Task: estimate the SCAN result for Ni2CuMg3 (P-3m1).
Answer: density of states within about 0.2 eV of the Fermi energy 0.476 states/eV per atom

Task: estimate the rev-vdW-DF2 result for BLuRu3 (Pm-3m, cubic) (at the lattice parameters of HfRu3B).
Answer: density of states within about 0.2 eV of the Fermi energy 1.321 states/eV per atom

Q: What does PBEsol give for B2Co3Y (P6/mmm, hexagonal) (under 15 GPa pressure)?
A: The density of states within about 0.2 eV of the Fermi energy is 0.491 states/eV per atom.

Q: What does HSE06 give for Ca2SiAl (Cmcm)?
A: The density of states within about 0.2 eV of the Fermi energy is 0.422 states/eV per atom.

Task: estimate the WC result for Au2Zn (I4/mmm, tetragonal).
Answer: density of states within about 0.2 eV of the Fermi energy 0.256 states/eV per atom and average electron speed at the Fermi level 11.76 10⁵ m/s

Q: What does LDA give for BaAl2Cd2 (I4/mmm)?
A: The density of states within about 0.2 eV of the Fermi energy is 0.405 states/eV per atom.

Task: estimate the WC result for Hg3KNa2PSb (R3m, rhombohedral).
Answer: density of states within about 0.2 eV of the Fermi energy 0.402 states/eV per atom

Task: estimate the PBEsol result for Ge3C (R3m) (-1.5% uniaxial strain along [11-20]) (remark: doubtful: the average over energy may be far from the value at the Fermi level itself, and can even change the other way).
Answer: density of states within about 0.2 eV of the Fermi energy 0.180 states/eV per atom

Task: estimate the TM result for Al3VZr2 (R-3m, rhombohedral).
Answer: density of states within about 0.2 eV of the Fermi energy 0.886 states/eV per atom, spin polarization near the Fermi level -8.34 % and highest spin moment of any atom 0.571 μB

Q: What does HSE12 give for Ga2In6Mn (P-62m, hexagonal)?
A: The density of states within about 0.2 eV of the Fermi energy is 0.383 states/eV per atom and the highest spin moment of any atom is 4.595 μB.

Task: estimate the r²SCAN+SOC result for MgPt2Sn (I4/mmm).
Answer: density of states within about 0.2 eV of the Fermi energy 0.359 states/eV per atom and average electron speed at the Fermi level 9.267 10⁵ m/s

Q: What does TPSS give for As2BaLaNi2 (P-3m1, trigonal)?
A: The density of states within about 0.2 eV of the Fermi energy is 0.433 states/eV per atom.

Q: What does r2SCAN give for Au3GeLa (Cm, monoclinic)?
A: The density of states within about 0.2 eV of the Fermi energy is 0.408 states/eV per atom.

Q: What does PBEsol give for ordered Sn0.5Ge0.25Si0.25 (P3m1, trigonal)?
A: The density of states within about 0.2 eV of the Fermi energy is 0.266 states/eV per atom and the average electron speed at the Fermi level is 4.561 10⁵ m/s.

Task: estimate the PBEsol result for V2Pt3Zn (P4/mmm) (-0.75% uniaxial strain along [001]).
Answer: density of states within about 0.2 eV of the Fermi energy 0.606 states/eV per atom, energy relative to the unstrained structure 0.674 meV per atom and tension-positive uniaxial stress -1.959 GPa

Task: estimate the PBEsol result for Lu2O2Pt (I4/mmm, tetragonal) (remark: doubtful).
Answer: density of states within about 0.2 eV of the Fermi energy 0.026 states/eV per atom

Task: estimate the PBEsol result for IrTa2Ti (P4_2/mmc, tetragonal).
Answer: density of states within about 0.2 eV of the Fermi energy 0.697 states/eV per atom, Voigt–Reuss–Hill shear modulus 110.4 GPa, polycrystalline Young's modulus (Hill) 286.7 GPa, elastic constant C11 459.9 GPa, elastic constant C12 126.8 GPa and elastic constant C13 132.5 GPa

Q: What does HSE06 give for As4NiZr2 (P-4m2, tetragonal)?
A: The density of states within about 0.2 eV of the Fermi energy is 0.266 states/eV per atom, the Voigt–Reuss–Hill shear modulus is 65.98 GPa, the polycrystalline Young's modulus (Hill) is 170.1 GPa, the elastic constant C11 is 214.5 GPa, the elastic constant C12 is 88.12 GPa and the elastic constant C13 is 106.5 GPa.

Task: estimate the r2SCAN result for CaNbP2 (R-3m, rhombohedral).
Answer: density of states within about 0.2 eV of the Fermi energy 0.553 states/eV per atom, average electron speed at the Fermi level 3.921 10⁵ m/s, Drude ħω_p (rms average over x, y and z) 4.001 eV, free-carrier plasma energy in the ab plane 4.556 eV, Drude plasma frequency for light polarized along c 2.551 eV and orientationally averaged ρλ figure of merit 14.01 10⁻¹⁶ Ω m²

Q: What does r²SCAN+rVV10 give for B2Cr3V (Fmm2, orthorhombic)?
A: The density of states within about 0.2 eV of the Fermi energy is 0.743 states/eV per atom.

Task: estimate the r2SCAN result for CGePb8 (R3m, rhombohedral).
Answer: density of states within about 0.2 eV of the Fermi energy 0.324 states/eV per atom

Q: What does r²SCAN+SOC give for YCo2P2 (I4/mmm)?
A: The density of states within about 0.2 eV of the Fermi energy is 0.312 states/eV per atom, the highest spin moment of any atom is 0.834 μB and the largest orbital moment magnitude on any atom is 0.030 μB.

Task: estimate the M06-SX result for CuSiSr (P6_3/mmc, hexagonal).
Answer: density of states within about 0.2 eV of the Fermi energy 0.295 states/eV per atom

Q: What does BLYP give for AlCo2Fe (P4/mmm, tetragonal)?
A: The density of states within about 0.2 eV of the Fermi energy is 0.398 states/eV per atom, the average electron speed at the Fermi level is 4.000 10⁵ m/s, the spin polarization near the Fermi level is 14.91 % and the highest spin moment of any atom is 2.733 μB.
In the lab, CoFe0.5Al0.5 (Pm-3m) shows an ordered moment of 2.68 μB (film, 10 nm, for Fe, 300 K, XMCD sum rules).